DFT results

formula  space group  experiment  functional  volume [Å³ per atom]
La4 Sb1 Se2 Sn1  P2/m, #10  -  r2SCAN+rVV10  31.8
LaAg2InF8  P2/m  -  r²SCAN  14.7
Bi1 C2 Ge1 Hf4  P-6m2, #187  -  r²SCAN  17.0
Co1 Rh1 V2  P4/mmm, #123  -  r²SCAN  12.6
C8H4O8Pb2  P-1, #2  volume = 11.03 Å³/atom (293 K, diffraction)  r2SCAN+rVV10  10.8
Cr2 H3 Li4 O16 P4  P1, #1  -  r2SCAN+U  10.1
BaH6F8  P-62c  -  r²SCAN  10.9
Ba2 Hf1 O6 Rh1  Fm-3m, #225  -  r²SCAN  13.6
Cl6 Np1 Rb1 Tl2  R3, #146  -  r2SCAN+rVV10  34.0
Al2 Cl8 Hg1  C2/c, #15  -  r2SCAN+rVV10  26.3
WMn4Al3  P4/mmm  -  r²SCAN  13.2
C6H5Cu2N5  P2_1/c, #14  volume = 11.68 Å³/atom (100 K, diffraction)  r2SCAN+rVV10  10.9